Formula	Space group	System	Functional	Remark	Maximum zone-center phonon frequency (no LO-TO splitting) [cm-1]	experimental value
tetragonal VAu5 intermetallic	P4/mmm, No. 123	-	PBEsol	not the ground state; doubtful; without LO-TO splitting	247	-
monoclinic gallium bromide GaBr2	C2/m, No. 12	-	PBEsol+D4	doubtful: it relaxed to a cell whose proportions differ from the given one's by over 8%; without LO-TO splitting	309	-
pyrite N2Pt	-	-0.75% [001] uniaxial strain	PBEsol	without LO-TO splitting	920	unstrained N2Pt (Pa-3): highest zone-centre phonon 892 cm⁻¹ (Raman)
FeCu4S4	I-42m	+3% uniaxial strain along [001]	r2SCAN	without LO-TO splitting	362	-
tetragonal Mn3FeNi2 intermetallic	P4/mmm, No. 123	biaxially strained by +3% in the (110) plane, cell otherwise fixed	PBEsol	without LO-TO splitting	270	-
cubic As3Sc4Se	Pm-3m, No. 221	-	PET-OMAD-S (machine-learned potential)	without LO-TO splitting	252	-
orthorhombic Ca4SeTe3	Cmmm, No. 65	-	HSE06	without LO-TO splitting	240	-
trigonal Ga2In2STe3	P3m1, No. 156	+3% isotropic strain within the (0001) plane	r²SCAN+D3(BJ)	without LO-TO splitting	277	-